crystal & space group & system & functional & result & experimental value \\
\hline
Cd6S2SeTe3 & Cm & - & WC & computed VBM–CBM gap 0.26 eV & - \\
tetragonal Sr$_{2}$Pd$_{3}$ZnGa$_{4}$ & P$\bar{4}$m2 & - & PET-OMat-S (machine-learned potential) & single-crystal elastic constant C44 16.54 GPa; VRH Poisson's ratio 0.406; v$_{L}$ (polycrystal) 3.632 km/s; v$_{t}$ (polycrystal) 1.446 km/s; θ$_{D}$^el 177.7 K & - \\
monoclinic C$_{7}$H$_{3}$F$_{2}$Sb & P2$_{1}$/m & - & r²SCAN+D3(BJ) & computed VBM–CBM gap 0.00 eV & - \\
monoclinic MnIrO$_{4}$ & P2/m & - & rVV10 & cell volume per atom 11.5 Å3/atom & - \\
urea phase IV (CH$_{4}$N$_{2}$O) & - & P = 1 GPa & HSE06+D3(BJ) & lowest zone-center optical phonon frequency (negative if imaginary) 105.5 cm⁻¹ & - \\
monoclinic Ni$_{5}$Sn & C2/m & - & DFT-LDA & density of states within about 0.2 eV of the Fermi energy 1.252 states/eV per atom & - \\
MnCN2 & P63/mmc & on the lattice of CoCN2 & r2SCAN meta-GGA & computed VBM–CBM gap 0.00 eV & unstrained MnCN2 (R-3m): band gap 3.4 eV (powder, 295 K, N K-edge X-ray emission and absorption) \\
U & Im-3m & - & GGA-PBEsol & density of states within about 0.2 eV of the Fermi energy 3.366 states/eV per atom; mean Fermi velocity ⟨v$_{F}$⟩ 3.384 10⁵ m/s & - \\